Computed values

Q: What does PET-OMAD-S (machine-learned potential) give for CaHgSb [No. 189]?
A: The volume per atom is 26.8 Å^3/atom.

Q: What does r2SCAN give for CdSnSi₂O₇ [No. 5]?
A: The volume per atom is 12.0 Å^3/atom.

Task: estimate the PET-OMat-S (machine-learned potential) result for Y4Sc2InGaN8 [Cm].
Answer: volume per atom 13.2 Å^3/atom

Q: What does PBE give for LaSc₃Co₄Te₄ [No. 215]?
A: The volume per atom is 19.9 Å^3/atom.

Q: What does r2SCAN give for GeSi₃ [No. 12]?
A: The volume per atom is 20.7 Å^3/atom.

Task: estimate the r2SCAN result for HfZrTi2Si4Ge4 [P2].
Answer: volume per atom 16.0 Å^3/atom

Measurements on KO (Cmce) find a volume of 19.10 Å³/atom (diffraction).
Q: What does LDA give for KO [No. 189]?
A: The volume per atom is 16.5 Å^3/atom.

Task: estimate the PET-OMat-S (machine-learned potential) result for TaNb₃PN₃ [No. 6].
Answer: volume per atom 12.3 Å^3/atom

Task: estimate the PET-MAD-S 1.6 (machine-learned potential) result for Sr3CdGe4Si [Cm].
Answer: volume per atom 25.0 Å^3/atom

When WO3 (P21/c) is measured, the volume is 13.22 Å³/atom (diffraction).
Q: What does PBEsol give for ReO3-type WO₃?
A: The volume per atom is 13.7 Å^3/atom.

Q: What does PET-OMat-S (machine-learned potential) give for InGaS₃ [No. 8]?
A: The volume per atom is 25.3 Å^3/atom.

Q: What does PBEsol give for GaAlN2 [P3m1]?
A: The volume per atom is 10.9 Å^3/atom.

Task: estimate the LDA result for In₂PSb [No. 156].
Answer: volume per atom 29.1 Å^3/atom

Q: What does MS2 give for ScAlSi₂O₇ [No. 5]?
A: The volume per atom is 10.5 Å^3/atom.

Q: What does SevenNet-0 (machine-learned potential) give for SiGe₅N₈ [No. 166]?
A: The volume per atom is 10.0 Å^3/atom.

Task: estimate the PBE result for GaAl₄As₃Sb₂ [No. 160].
Answer: volume per atom 26.1 Å^3/atom

Q: What does AM05 give for YAl₃O₆ [No. 146]?
A: The volume per atom is 9.7 Å^3/atom.

Task: estimate the PET-MAD-S 1.6 (machine-learned potential) result for YSc5N6 [C2/m].
Answer: volume per atom 11.8 Å^3/atom

Q: What does PW91 give for Cs₂ZnS₂O₆ [No. 166]?
A: The volume per atom is 18.4 Å^3/atom.

Task: estimate the r2SCAN+D3(BJ)-ATM result for 2H-SnS2 [P-3m1].
Answer: volume per atom 23.2 Å^3/atom

Task: estimate the PBEsol result for SiGe [No. 119].
Answer: volume per atom 21.4 Å^3/atom

Experiment gives SiSe2 (Ibam) a volume of 28.28 Å³/atom (diffraction).
Task: estimate the PBE result for SiSe2 [Fdd2].
Answer: volume per atom 27.5 Å^3/atom

Task: estimate the SevenNet-l3i5 (machine-learned potential) result for Ga₂AlSbAs₂ [No. 119].
Answer: volume per atom 25.6 Å^3/atom

Task: estimate the PET-OMat-S (machine-learned potential) result for SnSi [No. 160].
Answer: volume per atom 27.7 Å^3/atom

Q: What does MACE-MPA-0 (machine-learned potential) give for Cs₂NaGaCl₆ [No. 166]?
A: The volume per atom is 30.0 Å^3/atom.

Task: estimate the PET-OMat-S (machine-learned potential) result for FePd₂Ni₄ [No. 12].
Answer: volume per atom 12.1 Å^3/atom

As measured, Al2Cu (I4/mcm) has a volume of 14.96 Å³/atom (diffraction).
Task: estimate the MACE-MPA-0 (machine-learned potential) result for Al₂Cu [No. 10].
Answer: volume per atom 14.5 Å^3/atom

Task: estimate the r2SCAN result for Al₂InGaSe₄ [No. 23].
Answer: volume per atom 25.0 Å^3/atom

Task: estimate the MACE-MPA-0 (machine-learned potential) result for HfOS [No. 198].
Answer: volume per atom 15.3 Å^3/atom

Experiment gives BaTiO3 (Pm-3m) a volume of 12.87 Å³/atom (diffraction).
Q: What does PBE give for cubic perovskite BaTiO₃?
A: The volume per atom is 13.2 Å^3/atom.

Task: estimate the PBE result for CsRbHfF₆ [No. 156].
Answer: volume per atom 19.7 Å^3/atom

Q: What does PET-OMat-S (machine-learned potential) give for Sr2FeO4 [I4/mmm]?
A: The volume per atom is 13.6 Å^3/atom.